Calculated properties

orthorhombic MgBa4Si2N6 (Fddd, no. 70) by DFT-HSE06 -> calculated direct band gap 2.73 eV, calculated energy gap including spin-orbit interaction 2.57 eV
orthorhombic CoZrSi (Pnma, no. 62) by DFT-r2SCAN (remark: the magnetic order is undecided) -> highest magnetic moment on any atom 0.84 μ_B, volume magnetization μ_0M 0.21 T, magnitude of the spin polarisation P at the Fermi energy 15 %, E(lowest non-FM order) − E(FM) 1.5 meV per magnetic atom
alpha-Pd3Mg (I4/mmm, no. 139), (116) surface by DFT-r2SCAN -> vacuum work function 4.52 eV
Zr2PtAl3 (R-3m), (10-14) surface by DFT-r2SCAN -> surface energy per unit area 1.99 J m-2
C54-titanium disilicide, (111) surface, slab: large by the study of adsorption in BEEF-vdW (on RPBE's structures) -> BEEF-vdW ensemble uncertainty in the H adsorption energy 0.06 eV, BEEF-vdW ensemble standard deviation of the OH adsorption energy 0.17 eV, σ_BEEF-vdW(ΔE_ads(H) − ΔE_ads(OH)) 0.14 eV
orthorhombic AlLa3C3 (Pmma, no. 51) by DFT-r2SCAN -> shear modulus 33 GPa, Young's modulus 85 GPa
hexagonal Ni6NaGe4 (P-6m2, no. 187) by DFT-r2SCAN -> current spin polarisation (positive for majority spin) 0.00 %, smallest unscreened plasma frequency for any polarisation direction 2.83 eV, maximum plasma frequency over all directions 3.99 eV, ρ_0λ 19.7 10⁻¹⁶ Ω m², resistivity times electron mean free path along the axis where the product is smallest 13.4 10⁻¹⁶ Ω m², highest ρλ among the transport axes 25.8 10⁻¹⁶ Ω m²
BaAl2O4 (P212121), (001) surface by DFT-r2SCAN -> surface energy per unit area 1.37 J m-2
ullmannite-type NiSbSe by r2SCAN+rVV10 -> volume 18.7 Å³ per atom [observed: volume 18.79 Å³/atom (diffraction)]
tetragonal InBe2Zr2 (P4/mbm, no. 127), (100) surface by DFT-r2SCAN -> surface energy per unit area 2.12 J m-2
cubic Rb3SbS3 (P2_13, no. 198), neutral Va_S, S-rich by DFT-r2SCAN -> energy of formation 2.41 eV
monoclinic VNaCs2O4 (P2_1/m, no. 11), (10-1) surface by r2SCAN+rVV10 -> semilocal electron affinity χ = E_vac − E_C 0.03 eV, IE (semilocal DFT) 4.40 eV
Ba3(BO3)As (P63/mmc) by HSEsol -> volume 22.3 Å³ per atom [observed: volume 22.50 Å³/atom (diffraction)]
Zn3As2 (P42/nmc) by r2SCAN+rVV10 -> volume 20.0 Å³ per atom [observed: volume 20.33 Å³/atom (diffraction)]
trigonal In2Hf6N (P-3m1, no. 164), neutral Va_N by DFT-r2SCAN -> total magnetic moment change ΔM upon vacancy formation -5.98 μ_B
MoIn3Al8Sb12 (P1), (01-1) surface by r2SCAN+rVV10 -> surface energy per unit area 0.76 J m-2